DFT results

zinc-blende BeS | GGA-PBE | total magnetic moment per atom: 0.0 μB/atom
orthorhombic CsVCl2F (Cmcm, #63), transition: Néel | PBE force theorem | paramagnetic Curie temperature θp (force theorem): -462 K | spin-wave bandwidth (magnetic force theorem): 117 meV | speed of spin waves within the force-theorem approach: 52.0 km s⁻¹
hexagonal Rb2AuBi (P6_3/mmc, #194) | r2SCAN+rVV10 | modulus of rigidity (G): 11 GPa | modulus of elasticity in tension: 28 GPa
CrGeO4 (I41/a) | HSE06 | E_form: -1.8 eV/atom
tetragonal NaCuO (I4/mmm, #139) | GGA-PBE | crystal density: 3.63 g/cm^3 | signed distance to the hull of all other phases (positive above): -71 meV atom⁻¹ | atomization energy per atom: 3.57 eV/atom
triclinic Na2PdBr5 (P1, #1) | r2SCAN+rVV10 | mean atomic volume: 28 Å³ per atom
CoMnO3(OH) (Pm) | r2SCAN+rVV10 | crystal density: 5.44 g/cm^3 | signed distance to the hull of all other phases (positive above): 22 meV atom⁻¹ | atomization energy per atom: 4.77 eV/atom
GdBiBr6 (R3) | r2SCAN+rVV10 (remark: the magnetic order is undecided) | site magnetic moment (max.): 6.97 Bohr magnetons | magnetization: 0.29 T | energy gain of the FM state over the most stable alternative spin configuration: 0.0 meV per magnetic atom
orthorhombic RbF·H2O (Pnma, #62) | r2SCAN+rVV10 | crystal density: 3.04 g/cm^3 | signed distance to the hull of all other phases (positive above): -25 meV atom⁻¹ | atomization energy per atom: 3.68 eV/atom
monoclinic Zr5FeAl4 (Cm, #8) | r²SCAN | crystal density: 5.50 g/cm^3 | signed distance to the hull of all other phases (positive above): 36 meV atom⁻¹ | atomization energy per atom: 5.19 eV/atom | electronic DOS g(EF): 0.57 per eV per atom
tetragonal SrPbF6 (P4_2/mcm, #132) | r²SCAN | mean atomic volume: 16 Å³ per atom [observed: SrPbF6 (P42/mmc): volume = 15.20 Å³/atom (diffraction)]
tetragonal Rb2MgTe4 (I-42d, #122) | r2SCAN+rVV10 | calculated energy band gap: 0.9 eV
hexagonal RbPb3 (P6_3/mmc, #194) | r²SCAN | E_form: -0.2 eV/atom
orthorhombic CuCl2 (Pca2_1, #29) | r2SCAN+rVV10 | site magnetic moment (max.): 0.58 Bohr magnetons | magnetization: 0.00 T | energy gain of the FM state over the most stable alternative spin configuration: -2 meV per magnetic atom [observed: CuCl2 (C2/m): ordered moment = 0.5 μB (for Cu, at 2 K, by neutron diffraction, on a powder)]
LiSrSeF (P4/nmm) | HSE06 | E_form: -2.6 eV/atom
orthorhombic Mn4Te3S (Cmcm, #63) | r2SCAN+rVV10 | site magnetic moment (max.): 4.29 Bohr magnetons | magnetization: 0.00 T | energy gain of the FM state over the most stable alternative spin configuration: -174 meV per magnetic atom
MnSnF8 (Cmmm) | r2SCAN+rVV10 | mean atomic volume: 12 Å³ per atom
eta-W6Co6C | r²SCAN | crystal density: 15.12 g/cm^3 | signed distance to the hull of all other phases (positive above): 40 meV atom⁻¹ | atomization energy per atom: 6.43 eV/atom | electronic DOS g(EF): 0.73 per eV per atom
A-site-ordered perovskite DyCu3Fe4O12 | r2SCAN+U (remark: 4f moments left out) | total magnetic moment per atom: 0.0 μB/atom
tetragonal Gd2ZnSi2 (P4/mbm, #127) | r²SCAN | total magnetic moment per atom: 0.0 μB/atom
cubic Pd2HgIn (Fm-3m, #225) | r²SCAN | mismatch between the occupied Pd d states and those of Cu: 0.09 eV
NaCl-type LaO | r²SCAN | mean atomic volume: 17 Å³ per atom
NaMnP2O7 (P1) | r2SCAN+U | mean atomic volume: 11 Å³ per atom [observed: NaMnP2O7 (P-1): volume = 12.18 Å³/atom (diffraction)]
Tb2Ti2O5S2 (I4/mmm) | GGA-PBE | crystal density: 5.56 g/cm^3 | signed distance to the hull of all other phases (positive above): -38 meV atom⁻¹